## 3R-MoS2 (R3m, #160), sheet, 1 monolayer
DFT-LDA results
ionization potential: 6.17 eV
lab value: MoS2 (2H monolayer, P63/mmc): ionisation energy 6.02 eV (monolayer, UPS)

## orthorhombic ordered Sn1.5Ge1.5N4 (Imm2, #44), Ga substituting for Ge (4-fold site), 1 out of 6
r2SCAN meta-GGA results
calculated largest gap near E_F: 1.280 eV
calculated occupied-unoccupied gap: 0.000 eV

## monoclinic PtPdSi (platinum palladium silicide) (C2/m, #12), (100) surface plane, d_slab = 13.1 Å
optB88-vdW results
remark: doubtful: it includes the strain energy of another functional's geometry
E_surf: 1.39 J m-2

## trigonal HfTa2O6 (hafnium tantalum oxide) (P-3m1, #164), (10-10) surface plane, d_slab = 6.3 Å
r2SCAN meta-GGA results
CBM depth below vacuum: 4.80 eV

## rhombohedral ScInO3 (scandium indium oxide) (R-3, #148), Ti substituting for Sc, 12.5% Ti-doped
DFT (PBE) results
lattice parameter a: 5.467 Å
c-axis lattice parameter: 14.60 Å
mean dopant-site bond length (CN = 6): 2.037 Å
per-atom volume change ΔV/V_0: -0.088 %

## monoclinic In2Al2P3As (Cm, #8)
r²SCAN+D3(BJ) results
remark: doubtful: it includes the strain energy of another functional's geometry
heat of formation: -0.52 eV per atom

## orthorhombic BaAg2TiS4 (barium silver titanium sulfide) (I222, #23)
PET-OMat-S (machine-learned potential) results
bulk elastic modulus: 36 GPa

## monoclinic Hf2TiS6 (hafnium titanium sulfide) (C2/m, #12), sheet, layer count 2
rev-vdW-DF2 results
ionization potential: 6.34 eV